First-principles data

According to DFT-r2SCAN, V5RhGa2 (space group P-4m2) has a nearest neighbours (V–V) of 2.32 Å, a nearest neighbours (V–Rh) of 2.40 Å and a nearest neighbours (V–Ga) of 2.63 Å.
At the r2SCAN shifted to the HSE06 gap level, Ba2RhRuO6 (space group C2/m) shows a refractive index at long wavelengths of 2.75, an electronic permittivity of 7.58, a refractive index at 589 nm of 3.12, a birefringence at long wavelengths of 0.488, a birefringence at 589 nm of 0.165 and an onset of direct absorption at 1 per μm of 1.55 eV.
At the DFT-r2SCAN level, La2IrPdP2O2 (space group P-4m2) shows an interband ε2 (0.5 eV) of 12, an interband ε2 (0.75 eV) of 14, an interband ε2 (1 eV) of 9.2, an interband ε2 (1.25 eV) of 3.4, an interband ε2 (1.5 eV) of 0.71 and an interband ε2 (2 eV) of 1.4.
According to DFT-r2SCAN, Y2HfRh3 (space group P-3m1) has a field gradient Vzz (Y) of -0.17 ×10²¹ V/m², a field gradient's asymmetry (Y) of 0.00, a field gradient Vzz (Hf) of 3.74 ×10²¹ V/m², a field gradient's asymmetry (Hf) of 0.00, a quadrupole coupling size (Hf) of 305 MHz and a highest NQR line (Hf) of 65.4 MHz.
At the r2SCAN+rVV10 shifted to the HSE06 gap level, C20H28N2O4 (space group P-1) shows a refractive index at long wavelengths of 1.79, an electronic permittivity of 3.20, a refractive index at 589 nm of 1.86, a birefringence at long wavelengths of 0.440, a birefringence at 589 nm of 0.560 and a Abbe number of 13.
At the DFT-r2SCAN level, Y2Pd4CuP3 (space group P-4m2) shows a plasma frequency of 3.80 eV, a rms Fermi velocity of 5.03 ×10⁵ m/s, a resistivity times mean free path of 18.3 ×10⁻¹⁶ Ω m², a lowest plasma frequency of 2.66 eV, a highest plasma frequency of 4.26 eV and a resistivity times mean free path along best axis of 14.4 ×10⁻¹⁶ Ω m².
In the lab, LaWN3 (R3c) shows a smallest direct gap of 2.2 eV (powder). At the DFT-r2SCAN level, LaWN3 (space group C2/c) shows a calculated least direct gap with spin-orbit coupling of 2.72 eV.
According to r2SCAN+rVV10, FrLi2At3 (space group Cmcm) has an electrons per atom (filled shells, At 6p) of 5.7 and a band centre from the valence band top (filled shells, At 6p) of -1.12 eV.
According to DFT-r2SCAN, Mg3ZnGa2 (space group Cmmm) has a quadrupole coupling size (Ga) of 12.5 MHz and a highest NQR line (Ga) of 6.24 MHz.
At the DFT-r2SCAN level, Sr2PtScO6 (space group Fm-3m) shows a colour CIELAB (L*) of 41, a colour CIELAB (a*) of 2, a colour CIELAB (b*) of -3 and a colour CIELAB (C*) of 4.
At the DFT-r2SCAN level, Rb3BaPu2O9 (space group Cm) shows an electron density of states mass of 6.4 m_e, an effective density of conduction states at 300 K of 4.1e+20 per cm³, a distance to the next conduction band of its spin of 0.06 eV, a hole mass of 25 m_e, a hole density of states mass of 15 m_e and an effective density of valence states at 300 K of 1.4e+21 per cm³.
At the r2SCAN+rVV10 level, MgZrSb2 (space group P-3m1) shows a bulk modulus of 68 GPa.
According to DFT-r2SCAN, LiNi4Cd (space group F-43m) has a states at the Fermi level per eV per atom of its element (Ni 3d) of 0.76 and a states at the Fermi level per eV per atom of its element (Cd 4d) of 0.007.
According to DFT-r2SCAN, Zr2Zn2Ga (space group P4/mbm) has an electrons per atom (filled shells, Zr 4d) of 3.3, a band centre from the Fermi level (filled shells, Zr 4d) of -1.89 eV, an electrons per atom (filled shells, Zn 3d) of 9.9, a band centre from the Fermi level (filled shells, Zn 3d) of -7.61 eV, an electrons per atom (filled shells, Ga 4s) of 1.3 and a band centre from the Fermi level (filled shells, Ga 4s) of -7.09 eV.
At the DFT-r2SCAN level, W5Mo7 (space group C2/m) shows a states at the Fermi level of 0.44 per eV per atom.
At the r2SCAN+U+rVV10 level, Fe2Cl3F (space group C2/m) shows an electron mass (along b) of 22 m_e.
At the DFT-r2SCAN level, TiPd5Cu2 (space group Pbam) shows an interband ε2 (0.5 eV) of 58, an interband ε2 (0.75 eV) of 47, an interband ε2 (1 eV) of 45, an interband ε2 (1.25 eV) of 58, an interband ε2 (1.5 eV) of 47 and an interband ε2 (2 eV) of 33.
At the DFT-r2SCAN level, Mn6RhPt (space group P4/mmm) shows a magnetisation of 0.73 T and a spin polarisation at Fermi level of -43 %.
According to DFT-r2SCAN, Sr2ScTaO6 (space group P2_1/c) has a mean electron effective mass of 0.83 m_e.
According to DFT-r2SCAN, Mg4Zr (space group I4/mmm) has a field gradient Vzz (Zr) of 4.99 ×10²¹ V/m², a field gradient's asymmetry (Zr) of 0.00, a quadrupole coupling size (Zr) of 21.2 MHz and a highest NQR line (Zr) of 6.37 MHz.
According to DFT-HSE06, KInCl2F2 (space group P4/mmm) has a calculated band gap of 4.77 eV.
According to r2SCAN+rVV10, Li3LaY2Te6 (space group C2/m) has a calculated band gap of 1.30 eV.
According to DFT-r2SCAN, Na2Sb4O7 (space group C2/c) has a formation energy of -1.57 eV/atom.
According to DFT-r2SCAN, SrLa2RhO6 (space group P2_1/c) has a Curie temperature of 17 K, a mean field temperature of 23 K, a Curie Weiss temperature of 23 K, a magnon bandwidth of 22 meV, a spin wave stiffness of 65 meV Å² and an exchange stiffness of 0.18 pJ/m.